Computed values

Compound	Space group	Case	Method	Remark	Result	experimental value
IrRu	P4/mmm	-	DFT-LDA	-	D(E) averaged from about 0.2 eV below to about 0.2 eV above EF 0.931 states/eV per atom; average Fermi velocity 6.701 10⁵ m/s	-
KSe2Ti	R3m	(11-20) surface, 3.7-Å-thick slab	DFT (PBEsol)	-	surface energy γ 0.24 J m-2	-
GeSc2Te4	I-4m2	(100) surface, 8.7-Å-thick slab	DFT (PBEsol)	-	calculated smallest direct gap 0.624 eV	-
ZrNCl	R-3m	sheet, 2 layers	vdW-DF-C09	-	valence band maximum below the vacuum level 6.61 eV	-
AlAs6Ga3In2	P31m	(10-10) surface, 18.4-Å-thick slab	DFT (PBEsol)	-	valence band maximum below the vacuum level 4.88 eV	-
O5PdSe2	C2/c	-	rVV10	-	atomic volume 14.8 Å³ per atom	volume 14.49 Å³/atom (193 K, diffraction)
wolfram (W)	-	(110) surface, 4.5-Å-thick slab	DFT (PBEsol)	-	D(E) averaged from about 0.2 eV below to about 0.2 eV above EF 0.983 states/eV per atom	-
GeMg2N4Sn	Pc	-	DFT (PBE)	-	effective mass of electrons 0.19 m_e	-
CsGaTe2	C2/c	neutral interstitial Li, 32 atoms per supercell	DFT (PBEsol)	-	largest displacement of a host atom 0.482 Å	-
PS3Sn	R-3	nanosheet, 1-layer	rev-vdW-DF2	-	electron affinity χ 4.27 eV	-
NiAs-type vanadium monophosphide	-	(10-10) surface, 5.4-Å-thick slab	DFT (PBE)	-	D(E) averaged from about 0.2 eV below to about 0.2 eV above EF 0.956 states/eV per atom	-
iron mononitride (FeN)	I-4m2	at a (001) biaxial strain of +2.4%	DFT-LDA	-	D(E) averaged from about 0.4 eV below to about 0.4 eV above EF 0.677 states/eV per atom	-
ordered SnSe0.25S1.75	-	nanosheet	DFT (PBE)	doubtful: it includes the strain energy of another functional's geometry	ΔE_mix vs. isostructural 2D SnS2 and 2D SnSe2 2.682 meV/atom	-
CCdSiTe	R3m	(11-20) surface, 5.8-Å-thick slab	WC	-	electron affinity χ 4.47 eV	-
W2MoSi6	C2/m	(100) surface, 17.6 Å film	DFT (PBEsol)	-	WF 4.82 eV	-
ordered In0.6Ga0.4As	Cm	neutral Ga on the In site (site 2 of 3), 30-site supercell, all Δμ = 0 relative to the elemental phases	SevenNet-0 (machine-learned potential)	-	formation energy E_f -0.23 eV	-
ε-Cu3Sn	Pmmn	(100) surface, 4.3-Å-thick slab	DFT (PBE)	-	WF 4.61 eV	-
S4TiV	P2/m	nanosheet, 1-layer	PBE+D3(BJ)	doubtful	degree of spin polarisation around EF 29.16 %; maximum local spin moment 0.476 μB	-
AlAs3Ga5NP2	Pm	-	PET-MAD-S 1.6 (machine-learned potential)	-	vL (polycrystal) 5.448 km s⁻¹; speed of sound (shear waves, polycrystal) 3.123 km s⁻¹; ΘD (elastic) 381.7 K	-
NbO4Ti	I-4m2	(100) surface, 7.8-Å-thick slab	DFT (PBE)	-	WF 3.77 eV	-
MnIrBr6	C2/c	-	rev-vdW-DF2	-	mean interatomic distance between manganese and its 6 nearest neighbouring atoms 2.556 Å	-
Hf3SSe5	Cm	sheet, 3 layers	DFT (PBE)	doubtful	electron affinity χ 5.11 eV	-
β-MoSi2	P6222	-	DFT-LDA	-	calculated gap between the highest occupied and lowest unoccupied levels 0.020 eV	-
GaAlNAs	P3m1	neutral Ga-on-Al antisite, 36-atom cell	PBE+D4	doubtful	D(E) averaged from about 0.4 eV below to about 0.4 eV above EF 0.119 states/eV per atom	-
AlInO3	R3c	(11-20) surface, 7.7-Å-thick slab	HSE06@PBE	-	electron affinity χ 4.45 eV	-
Fe4Ni	I4/mmm	-	DFT (PBE)	-	degree of spin polarisation around EF -59.14 %; maximum local spin moment 2.712 μB	-
ordered Mg0.5Zn0.5O	Pmn2_1	(100) surface, 5.0-Å-thick slab	CHGNet 0.3.0+D3(BJ) (machine-learned potential)	-	surface energy γ 1.33 J m-2	-
AlAs6Ga2In3	P3m1	neutral In-site vacancy (site 3 of 3), 36 atoms per supercell	DFT (PBEsol)	-	mean outward NN displacement Δr around the defect -0.409 Å; largest displacement of a host atom 0.466 Å	-
magnesium chromate(VI) (MgCrO4)	I4_1/amd	-	MACE-MPA-0 (machine-learned potential)	-	atomic volume 12.0 Å³ per atom	MgCrO4 (Cmcm): volume 11.78 Å³/atom (diffraction)
Mo2Si6W	C222	-	HSE06 hybrid DFT	-	calculated width of the largest electronic gap close to EF 0.427 eV; calculated gap between the highest occupied and lowest unoccupied levels 0.427 eV	-
HfO8Sn3	Cmmm	(010) surface, 3.4-Å-thick slab	DFT (PBE)	-	WF 5.99 eV	-
GeSbScTe4	R3m	-	r2SCAN meta-GGA	doubtful	D(E) averaged from about 0.4 eV below to about 0.4 eV above EF 0.101 states/eV per atom	-